First-principles data

At the PBEsol level, tetragonal BaV2SnO6 [P4/mmm] (remark: doubtful) shows a volume of 11.5 Å3/atom.

At the PBEsol+DMFT level, trigonal PtCo2Pd [P3m1] shows a largest long-lived d-shell local moment in the paramagnetic state of 1.242 Bohr magnetons, an instantaneous d-shell moment (maximum over sites) of 1.780 Bohr magnetons and a mass enhancement factor of 2.685.

At the PBEsol level, GeSi7C2 [Cm] shows a N(E) within ~0.2 eV of EF of 0.076 states/eV per atom.

At the PBEsol level, orthorhombic Ti6Nb3FeIr2 [Cmmm] shows a mass per unit volume of 9.109 g/cm^3, a ⟨dNN⟩ of 2.657 angstrom, a lattice parameter a of 4.331 angstrom, a b-axis lattice constant of 12.98 angstrom, a c lattice constant of 6.524 angstrom and a ⟨d⟩ from the Ir site to its 8 NNs of 2.655 angstrom.

According to mBEEF, orthorhombic Hf3Rh [Cmcm] has a N(E) within ~0.2 eV of EF of 0.841 states/eV per atom.

According to mBEEF, pyrite-type PtO2 (+2.4% equibiaxial strain in (111)) has an E_strain of 18.34 meV/atom and a ⟨σ∥⟩ (tension positive) of 12.38 GPa.

According to r2SCAN+D3(BJ), MgSiO3 post-perovskite [Cmcm] (uniaxially strained by -1.2% along [100]) has an E_strain of 2.498 meV/atom and an axial stress under uniaxial loading (tensile positive) of -7.897 GPa.

At the PET-OMat-S (machine-learned potential) level, MgHg5Se2Te4 [P3m1] (remark: without LO-TO splitting) shows an ω_max(Γ) of 250 cm⁻¹.

When unstrained ZrSiO4 (I41/a) is measured, the volume is 9.81 Å³/atom (diffraction). According to CHGNet 0.3.0 (machine-learned potential), reidite (ZrSiO4) [I41/a] (-0.75% equibiaxial strain in (110)) has a volume of 10.1 Å3/atom.

According to r2SCAN+D3(BJ), monoclinic Sb2SSeTe [C2/m] has a formation energy from the elements of -0.25 eV atom⁻¹.

At the SevenNet-l3i5 (machine-learned potential) level, ScGa2AlN4 [I-4] shows a formation energy from the elements of -0.99 eV atom⁻¹.

According to r2SCAN, Li2BeSiTe4 [Ama2] (remark: doubtful: it relaxed to a cell whose proportions differ from the given one's by over 8%) has a volume of 29.2 Å3/atom.

According to r2SCAN, Pb3GeS2Se2 [Cmmm] has a median photon energy hν for optical transitions of 2.743 eV.

According to optB86b-vdW, triclinic Ba2MnNiAs2N [P1] (120° spiral spin structure) (remark: doubtful: it includes the strain energy of another functional's geometry) has an energy relative to the solution from a ferromagnetic initial guess of 32.94 meV per Mn atom.

According to PBEsol, orthorhombic CdMnOS [Pmmn] (magnetic configuration: parallel) has a volume of 16.5 Å3/atom.

According to HSE06, monoclinic Mg2Ge3 [C2/m] has a volume of 19.4 Å3/atom.

At the r2SCAN0 level, Cd2HgZn2Te5 [I-4m2] shows a computed bandgap of 2.33 eV.

According to r2SCAN+rVV10, Sn2S3Te [P3m1] has a formation energy from the elements of -0.40 eV atom⁻¹.

At the LDA+U level, tetragonal La2Lu2Ge2O [I4/mmm] shows a N(E) within ~0.2 eV of EF of 0.973 states/eV per atom.

According to r2SCAN+D3(BJ), orthorhombic CBr3F [Pnma] has a computed Eg (direct) of 3.622 eV.

At the r2SCAN level, Cd2Mg3S3Se2 [Imm2] (+0.8% biaxial strain in the (010) plane) shows an E_strain of 0.783 meV/atom and a ⟨σ∥⟩ (tension positive) of 0.704 GPa.

At the r2SCAN+rVV10 level, monoclinic ordered ZrPtS1.5Se2.5 [Pm] shows a formation energy from the elements of -1.05 eV atom⁻¹.

At the r2SCAN level, monoclinic ZnSb2O6 [C2/m] (at p = 15 GPa) (remark: doubtful) shows an orientationally averaged effective hole mass (harmonic average) of 1.214 m_0.

At the LDA level, K3SiF7 [P4/mbm] (remark: doubtful: it includes the strain energy of another functional's geometry) shows a formation energy from the elements of -3.31 eV atom⁻¹.

According to PET-OMat-S (machine-learned potential), rhombohedral Pt4GeTe5 [R-3m] (-1.2% equibiaxial strain in (11-20)) has an E_strain of 2.845 meV/atom and a ⟨σ∥⟩ (tension positive) of -1.711 GPa.

At the PBEsol level, Mn2Ga2AlIn [Pmm2] (Pmm2 order with 100% unlike pairs) shows a net magnetization of 0.46 Bohr magnetons per atom.

According to PET-MAD-S 1.6 (machine-learned potential), tetragonal Rb2AgAuH6 [I4/mmm] has a volume of 15.6 Å3/atom.

According to HSE06, In2AlGa2P4As [Cm] (-1.2% uniaxial strain along [100]) has a longest center-to-vertex distance in the In coordination polyhedron of 2.605 angstrom and a mean strain normal to the load axis of 0.280 %.

According to r2SCAN, orthorhombic ordered Cs0.5K0.25Rb0.25Mg0.5Cd0.5Sb [Fmm2] (uniaxially strained by +2.4% along [100]) has a computed bandgap of 0.53 eV.

At the r2SCAN level, cubic BaPtSi [P213] shows a volume of 24.8 Å3/atom.

According to r2SCAN, AuIn3P2Te2 [P-4m2] has a GH of 22.10 GPa, a polycrystalline Young's modulus (Hill) of 58.71 GPa, an elastic stiffness c11 of 90.24 GPa, an elastic stiffness c12 of 32.50 GPa, an elastic stiffness c13 of 47.56 GPa and an elastic stiffness c33 of 77.95 GPa.

When unstrained Ag3In (Pm-3m) is measured, a = 4.144 Å (diffraction). At the r2SCAN level, L12 Ag3In (uniaxially strained by +2.4% along [111]) shows a lattice parameter a of 4.204 angstrom, a mass per unit volume of 9.802 g/cm^3, a ⟨dNN⟩ of 2.943 angstrom, a d_min(Ag–first shell) of 2.943 angstrom, a longest center-to-vertex distance in the Ag coordination polyhedron of 3.003 angstrom and a mean strain normal to the load axis of -0.615 %.